Calculated properties

Calculations on orthorhombic PbLuMn2Te8 [Amm2] with r2SCAN+rVV10 yield a volume of 31.4 Å³/atom. Calculations on Cs2SnBr2F4 [I4/mmm] with DFT (r2SCAN) yield a volume of 25.9 Å³/atom. With DFT (r2SCAN), we obtain for triclinic Cs3Al3OSe4S [P-1] a volume of 32.7 Å³/atom. With r2SCAN+rVV10, we obtain for tetragonal Hf2RhIrBi2 [P-4m2] a volume of 21.6 Å³/atom. Calculations on rhombohedral SbNOF6 [R3] with r2SCAN+rVV10 yield a volume of 13.1 Å³/atom. With r2SCAN+U, we obtain for trigonal LuCu2ScO4 [P-3m1] a volume of 13.6 Å³/atom. Calculations on orthorhombic SiPF7 [Pmn21] with r2SCAN+rVV10 yield a volume of 15.1 Å³/atom. With r2SCAN+U, we obtain for orthorhombic TlCoO3 [Pnma] a volume of 10.3 Å³/atom. Experiment gives NaVS2 (R3m) a volume of 16.98 Å³/atom (diffraction). Calculations on O3-NaVS2 [R-3m] with r2SCAN+rVV10 yield a volume of 17.8 Å³/atom. In experiments on CuScO2 (P63/mmc), the volume is 12.79 Å³/atom (250 K, diffraction). With DFT (r2SCAN), we obtain for orthorhombic CuScO2 [Pna21] a volume of 12.8 Å³/atom. With DFT (r2SCAN), we obtain for tetragonal AgIn4Se5 [I4/m] a volume of 23.9 Å³/atom. With r2SCAN+rVV10, we obtain for trigonal MgBr2 [P-3m1] a volume of 26.5 Å³/atom. Calculations on orthorhombic VO2F [Pmm2] with r2SCAN+U yield a volume of 14.4 Å³/atom. With DFT (PBEsol), we obtain for tetragonal Dy2CdGe2 [P4/mbm] a volume of 21.4 Å³/atom. Calculations on cubic Sr3PbTe4 [Pm-3m] with r2SCAN+rVV10 yield a volume of 36.4 Å³/atom. In the lab, Nb2O5 (C2/c) shows a volume of 11.91 Å³/atom (diffraction). Calculations on ζ-Nb2O5 with DFT (r2SCAN) yield a volume of 12.1 Å³/atom.